Calculated properties

Ba4Hf3TiO12 (Amm2); DFT-HSE06; calculated width of the largest electronic gap close to EF: 4.475 eV; calculated occupied-unoccupied gap: 4.475 eV
Rb2PdH6 (Fm-3m); DFT-HSE06; calculated width of the largest electronic gap close to EF: 4.498 eV; calculated occupied-unoccupied gap: 4.498 eV
SrClBr (Pm), neutral Sr vacancy (next to 4 Br and 3 Cl), 24-atom cell; DFT-HSE06 (remark: doubtful); calculated width of the largest electronic gap close to EF: 2.820 eV
SiC (P3m1), point defect O_C (site 1 of 5), site fraction 1/35; AM05; calculated width of the largest electronic gap close to EF: 1.355 eV [experiment: undoped SiC (3C): band gap = 2.3 eV (indirect; same value listed for 0 K and room temperature)]
MgCdS2 (P3m1), point defect In_Cd (site 2 of 3), site fraction 1/9; DFT-HSE06; calculated width of the largest electronic gap close to EF: 2.380 eV; calculated occupied-unoccupied gap: 0.000 eV
InSb-I, point defect Gd_In, site fraction 1/16; DFT-HSE06; calculated width of the largest electronic gap close to EF: 0.682 eV; calculated occupied-unoccupied gap: 0.682 eV; M_tot per cell: 7 Bohr magnetons; highest spin magnetic moment among all atomic sites: 6.938 Bohr magnetons [experiment: undoped InSb (F-43m): band gap = 0.16 eV]
Sr3CaHf4O12 (Pm), point defect Ti_Hf (site 2 of 2), site fraction 1/8; r2SCANh; calculated width of the largest electronic gap close to EF: 4.568 eV; calculated occupied-unoccupied gap: 4.568 eV
MgCdZn2O4 (P-42m), point defect Bi_Mg, site fraction 1/4; DFT-PBEsol; calculated width of the largest electronic gap close to EF: 1.354 eV; calculated occupied-unoccupied gap: 0.000 eV
PdGeSe3 (C2/m), I substituting for Se (site 1 of 3), 1 in 18; r2SCAN+rVV10; calculated width of the largest electronic gap close to EF: 0.969 eV; calculated occupied-unoccupied gap: 0.000 eV
Ga5AlAs5Sb (Pm), neutral point defect O_i, calculated in a cell of 24 atoms; r2SCAN+D3(BJ)-ATM; calculated width of the largest electronic gap close to EF: 0.683 eV; calculated occupied-unoccupied gap: 0.683 eV
Ba2BiNbO6 (C2/c), Sr substituting for Ba (site 2 of 2), 1 in 8; DFT-HSE06; calculated width of the largest electronic gap close to EF: 3.718 eV; calculated occupied-unoccupied gap: 3.718 eV [experiment: Ba2BiNbO6 (double perovskite, R-3): band gap = 2.8 eV (film, 300 K, UV-vis-NIR absorption)]
CdZnSeTe (I2_12_12_1), neutral point defect Te_Zn, calculated in a cell of 32 atoms; HISS; calculated width of the largest electronic gap close to EF: 1.577 eV; calculated occupied-unoccupied gap: 1.577 eV
tavorite FeSO4F (C2/c); B3PW91 (remark: not the ground state); calculated width of the largest electronic gap close to EF: 3.247 eV; calculated occupied-unoccupied gap: 3.247 eV; highest spin magnetic moment among all atomic sites: 4.297 Bohr magnetons [experiment: ordered moment = 4.32 μB (for Fe, 2 K, neutron powder diffraction)]
stibnite Sb2S3 (Pnma), point defect Hg_Sb (3-fold site), site fraction 1/16; DD-PBE0 (remark: doubtful: the moment doesn't fit the electron count, so bands are partly filled on this k-mesh); calculated width of the largest electronic gap close to EF: 1.335 eV; calculated occupied-unoccupied gap: 0.000 eV; M_tot per cell: 0.501 Bohr magnetons; highest spin magnetic moment among all atomic sites: 0.048 Bohr magnetons [experiment: undoped Sb2S3 (antimonite, Pnma): band gap = 1.7 eV]
Sc2Ag2SnS6 (C2/m); DFT (LDA); calculated width of the largest electronic gap close to EF: 0.489 eV; calculated occupied-unoccupied gap: 0.489 eV
bridgmanite (MgSiO3); DFT-HSE06; calculated width of the largest electronic gap close to EF: 7.790 eV; calculated occupied-unoccupied gap: 7.790 eV [experiment: MgSiO3 (enstatite, Pbca): band gap = 8.8 eV (300 K, normal-incidence specular reflectance)]
hexagonal WO3 (P6/mmm), point defect Ti_W, 11.1% Ti substitution; N12; calculated width of the largest electronic gap close to EF: 0.764 eV; calculated occupied-unoccupied gap: 0.000 eV [experiment: WO3 (hexagonal, P6/mmm): optical gap = 3.17 eV (nanostructure, hydrothermal nanosheet film grown with 20% ethanol, UV-Vis Tauc plot)]
Pb3TiO5 (P2_1), point defect Ag_Pb (site 2 of 3), 16.7% Ag substitution; DD-r2SCANH (remark: doubtful); calculated width of the largest electronic gap close to EF: 1.293 eV; M_tot per cell: 0.500 Bohr magnetons; highest spin magnetic moment among all atomic sites: 0.242 Bohr magnetons
Sn3Si5 (I-42m), Sb substituting for Sn (site 2 of 2), 1 in 15; DFT-PBEsol; calculated width of the largest electronic gap close to EF: 0.371 eV; calculated occupied-unoccupied gap: 0.000 eV
Zn2GeSi2O8 (C2/m), neutral point defect Si_Zn, calculated in a cell of 39 atoms; r2SCAN-L; calculated width of the largest electronic gap close to EF: 1.952 eV; calculated occupied-unoccupied gap: 1.345 eV
GaB2P3 (Cm); PBEsol0; calculated width of the largest electronic gap close to EF: 1.676 eV; calculated occupied-unoccupied gap: 1.676 eV
CsPbInCl6 (P312), Al substituting for Pb, 1 in 6; DFT-PBEsol; calculated width of the largest electronic gap close to EF: 2.677 eV; calculated occupied-unoccupied gap: 0.000 eV
Mg3Zn3S5Se (Cm); HISS; calculated width of the largest electronic gap close to EF: 4.159 eV; calculated occupied-unoccupied gap: 4.159 eV
chalcopyrite AgInSe2 (I-42d), point defect Na_Ag, site fraction 1/8; r2SCAN+D3(BJ); calculated width of the largest electronic gap close to EF: 0.563 eV; calculated occupied-unoccupied gap: 0.563 eV [experiment: undoped AgInSe2 (I-42d): band gap = 1.18 eV]